First-principles data

[PBE] hexagonal Ru1 Sc6 Te2 in P-62m: formation energy per atom = -0.72 eV/atom
[HSEsol] rock salt KBr: formation energy per atom = -1.89 eV/atom [lab value: formation enthalpy = -94.12 kcal/mol (NaCl type, 298 K)]
[r2SCAN+U] Ag3CoCl8 in P-3: theoretical energy gap = 0.41 eV
[HSE06] orthorhombic I1 Te1 Y1 in Pmmn: theoretical direct band gap = 2.13 eV, theoretical energy gap including spin-orbit interaction = 1.86 eV
[r²SCAN] TbIn6Al in Fm-3m (remark: 4f moments left out): total magnetic moment per atom = 0.00 μB/atom
[PBE] orthorhombic Hf3 Pt1 in Cmcm: average volume per atom = 20.9 Å³/atom
[PBEsol] YbBi2O4I in P4/mmm: Hubbard-I promotion energy of an f electron into empty conduction states = 7.6 eV
[r2SCAN+rVV10] hexagonal F1 Tl1 in P6_3/m: theoretical direct band gap = 3.38 eV
[r²SCAN] tetragonal Lu1 Mn2 P2 in I4/mmm: total magnetic moment per atom = 0.93 μB/atom
[r2SCAN+rVV10] orthorhombic Ga2 Mn5 Sn1 in Imm2: D_calc = 7.40 g cm⁻³, cohesive energy E_c = 3.48 eV/atom, electronic DOS g(E_F) = 0.45 per eV per atom
[r2SCAN+U] monoclinic Mo2 O5 in C2/c: D_calc = 4.27 g cm⁻³, decomposition energy (negative if stable) = 34 meV per atom
[r²SCAN] Hf6Pt2O in I4/mmm: shear modulus of elasticity = 48 GPa, E-modulus = 131 GPa
[r2SCAN+rVV10] orthorhombic Ca1 Cd1 Na2 Sb2 in Pmc2_1: average volume per atom = 27.5 Å³/atom
[r²SCAN] SrN in Fm-3m: total magnetic moment per atom = 0.50 μB/atom
[r²SCAN] orthorhombic Ga1 Lu1 O5 Sr2 in Ima2: formation energy per atom = -3.02 eV/atom
[r²SCAN] tetragonal As1 Na1 Ru1 in P4/nmm: D_calc = 5.79 g cm⁻³, decomposition energy (negative if stable) = -69 meV per atom, cohesive energy E_c = 3.91 eV/atom, electronic DOS g(E_F) = 0.26 per eV per atom
[r²SCAN] orthorhombic Cs2 S4 Zn3 in C222: average volume per atom = 25.6 Å³/atom
[HSEsol] orthorhombic I2 Sr1 in Pbca: average volume per atom = 40.6 Å³/atom [lab value: volume = 41.18 Å³/atom (diffraction)]
[r2SCAN+rVV10] tetragonal F4 Pd1 Sr1 in I4/mcm: shear modulus of elasticity = 24 GPa, E-modulus = 65 GPa
[r²SCAN] tetragonal Ni1 P1 Th1 in P4/nmm: average volume per atom = 18.3 Å³/atom
[r²SCAN] rhombohedral Al1 La2 Lu1 O6 in R-3: clamped-ion permittivity ε_∞ computed with the r2SCAN functional = 4.45
[HSE06] monoclinic Cs1 O3 Se1 in P2_1/m: theoretical direct band gap = 5.22 eV
[r2SCAN+U] NiMnP2O7 in C2: theoretical energy gap = 3.54 eV
[r²SCAN] tetragonal As1 Cu2 O4 in I-42m: total magnetic moment per atom = 0.14 μB/atom
[HSE06] anti-K2NiF4-type Ca4P2O: theoretical direct band gap = 2.29 eV
[HSE06] NaCl-type RbBr: theoretical direct band gap = 5.53 eV [lab value: band gap = 7.7 eV (single crystal)]
[r2SCAN+U+rVV10] rhombohedral Cr4 F12 K3 in R-3m: total magnetic moment per atom = 0.79 μB/atom
[r²SCAN] orthorhombic C4 Os1 Sc3 in Immm: shear modulus of elasticity = 127 GPa, E-modulus = 316 GPa
[r²SCAN] cubic Cu1 Mn1 O3 in Im-3: total magnetic moment per atom = 0.00 μB/atom
[r2SCANh] Ba2LuBiO6 in Fm-3m: theoretical direct band gap = 3.42 eV, D_calc = 8.13 g cm⁻³
[r²SCAN] trigonal Al2 S4 V1 in P3m1: D_calc = 2.79 g cm⁻³, decomposition energy (negative if stable) = 30 meV per atom, cohesive energy E_c = 4.62 eV/atom, electronic DOS g(E_F) = 0.12 per eV per atom
[r2SCAN+D4] orthorhombic Bi1 S6 Sb3 in Pmc2_1: theoretical energy gap = 1.49 eV